crystal  space group  system  measured  method  remark  result
Cu₂GeS₃  No. 44  +2.4% uniaxial deformation along [001]  unstrained Cu2GeS3 (β, cubic, F-43m): density 4.36 g/cm³ (calculated from X-ray cell)  r²SCAN  -  a-axis lattice constant 3.707 Å; cell length b 11.03 Å; lattice constant c 5.403 Å; ρ 4.450 g/cm3; mean nearest-neighbour (NN) spacing 2.251 Å; shortest Cu nearest-neighbour distance 2.281 Å
Ti₄AgZn  No. 123  -  -  r²SCAN  -  a-axis lattice constant 2.985 Å; lattice constant c 11.17 Å; ρ 6.089 g/cm3; mean nearest-neighbour (NN) spacing 2.787 Å; average nearest-neighbor distance around Ag (CN = 12) 2.930 Å
HgI  I4/mmm  -  a = 4.92, c = 11.61 Å (tetragonal)  rVV10  doubtful  a-axis lattice constant 4.558 Å
SrHfPt₂  No. 65  -  -  r²SCAN  -  a-axis lattice constant 4.787 Å; cell length b 4.789 Å; lattice constant c 7.472 Å; ρ 12.72 g/cm3; mean nearest-neighbour (NN) spacing 2.926 Å; average nearest-neighbor distance around Hf (CN = 8) 2.797 Å
GaAlSb₂  No. 160  external pressure of 4 GPa  -  r²SCAN  -  a-axis lattice constant 4.266 Å; lattice constant c 20.89 Å; ρ 5.149 g/cm3; mean nearest-neighbour (NN) spacing 2.608 Å; shortest Sb nearest-neighbour distance 2.604 Å; maximum distance from Sb to its first-shell neighbors 2.622 Å
KCP  No. 9  -  -  r²SCAN  -  a-axis lattice constant 8.289 Å; cell length b 4.671 Å; lattice constant c 9.625 Å; ρ 1.488 g/cm3; mean nearest-neighbour (NN) spacing 2.044 Å; lattice angle β of the conventional cell 100.5 °
MgSe  No. 59  -  MgSe (cubic): density 4.2 g/cm³  r²SCAN  -  a-axis lattice constant 4.220 Å; cell length b 12.99 Å; lattice constant c 6.137 Å; ρ 3.058 g/cm3; mean nearest-neighbour (NN) spacing 2.558 Å
full-Heusler Ba₂AuSb  -  -  -  r²SCAN  -  a-axis lattice constant 8.268 Å; ρ 6.973 g/cm3; mean nearest-neighbour (NN) spacing 3.580 Å
Li2Ga2Se3Te  C2  -2% biaxial strain in the (010) plane  -  r²SCAN  -  a-axis lattice constant 12.24 Å; cell length b 6.063 Å; lattice constant c 5.942 Å; ρ 4.404 g/cm3; mean nearest-neighbour (NN) spacing 2.461 Å; shortest Li nearest-neighbour distance 2.523 Å
Ti2V3C4  C2/m  at 12 GPa  -  r²SCAN  -  a-axis lattice constant 9.649 Å; cell length b 2.915 Å; lattice constant c 7.149 Å; ρ 5.584 g/cm3; mean nearest-neighbour (NN) spacing 2.003 Å; shortest C nearest-neighbour distance 1.956 Å
NaAlSe₂  No. 5  -2.4% uniaxial deformation along [010]  -  r²SCAN  -  a-axis lattice constant 6.023 Å; cell length b 13.83 Å; lattice constant c 6.972 Å; ρ 2.379 g/cm3; mean nearest-neighbour (NN) spacing 2.522 Å; shortest Al nearest-neighbour distance 2.387 Å
MnGa₂S₄  No. 82  -  a = 5.46 Å (single crystal, X-ray diffraction); MnGa2S4 (α, C2/c): density 3.6 g/cm³ (X-ray density)  HSE06  -  a-axis lattice constant 5.511 Å; lattice constant c 10.28 Å; ρ 3.432 g/cm3